Simulation summary

Task: estimate the r2SCAN50 result for trigonal Ga2In2S3Se [P3m1] (under 3 GPa).
Answer: computed energy band gap 3.9 eV

Q: What does HSE06 hybrid DFT give for Ni5Al3 [Im-3m]?
A: The mean atomic volume is 11 Å³ per atom.

Task: estimate the DFT (PBEsol) result for trigonal Zn4Mg2SeTe5 [P3m1].
Answer: bulk modulus 46 GPa

In experiments on unstrained Pt (Fm-3m), the band gap is 0 eV (a metal, no gap).
Q: What does OFR2 give for cubic Pt [Fm-3m] (uniaxial ε_[001] = +3%, ε⊥ = 0)?
A: The computed energy band gap is 0.0 eV.

Task: estimate the r2SCAN+rVV10 result for tetragonal GaFeCo2 [P4/mmm] (at the lattice parameters of Co2FeAl).
Answer: density of states N(E) averaged over approximately EF ± 0.2 eV 0.387 states/eV per atom, Fermi-surface average of vF 4.027 10⁵ m/s, spin polarization near the Fermi level 2.11 % and maximum site-projected spin moment 2.942 μB

Task: estimate the DFT-LDA result for RbSrCO3F [P-6m2].
Answer: static relative permittivity 8

Q: What does r2SCAN meta-GGA give for orthorhombic RbO2Cl [Cmcm] (at the lattice parameters of KO2Cl) (remark: without LO-TO splitting)?
A: The highest-frequency Γ mode without LO–TO splitting is 841 cm-1.

Q: What does r2SCAN+D3(BJ) give for monoclinic Hf2SnS2Se4 [C2]?
A: The heat of formation is -1.2 eV per atom.

Task: estimate the DFT (PBEsol) result for tetragonal Al5Co [P4/mmm].
Answer: electron-phonon resistivity at 300 K 8 μΩ·cm

Experiment gives unstrained CuCNS (3-layer polytype, R3m) a highest zone-centre phonon of 2173 cm⁻¹ (powder, Raman).
Q: What does DFT (PBEsol) give for hexagonal CuCNS [P63mc] (-0.5% (10-10) biaxial strain) (remark: without LO-TO splitting)?
A: The highest-frequency Γ mode without LO–TO splitting is 2174 cm-1.

Task: estimate the DFT (PBEsol) result for CoSb2 [I4/mcm].
Answer: density of states N(E) averaged over approximately EF ± 0.2 eV 0.850 states/eV per atom, second-order elastic constant C11 167.2 GPa, second-order elastic constant C12 92.88 GPa, second-order elastic constant C13 78.66 GPa, second-order elastic constant C33 160.3 GPa and second-order elastic constant C44 -6.70 GPa

Task: estimate the r2SCAN+D3(BJ) result for orthorhombic VCa2O3 [Immm] (-0.8% [010] uniaxial strain).
Answer: mean atomic volume 12 Å³ per atom

Q: What does r2SCAN meta-GGA give for tetragonal PtTa [P4/nmm]?
A: The basal-plane ρe-ph at 300 K is 11.42 μΩ·cm, the c-axis ρe-ph at 300 K is 25.61 μΩ·cm, the e-ph coupling constant is 0.357 and the electron mean free path at 300 K is 9.493 nm.

Task: estimate the r2SCAN meta-GGA result for orthorhombic TaHf2N3 [Immm].
Answer: mean atomic volume 11 Å³ per atom

Q: What does PBEsol+DMFT give for monoclinic Mo2CaO5 [P21/m]?
A: The largest long-lived d-shell local moment in the paramagnetic state is 0.153 μB, the instantaneous d-shell moment (maximum over sites) is 1.606 μB and the quasiparticle mass renormalisation is 1.105.

Q: What does MACE-MPA-0 (machine-learned potential) give for Sc4Ti2MgZnN2 [I4/mmm]?
A: The heat of formation is -0.8 eV per atom.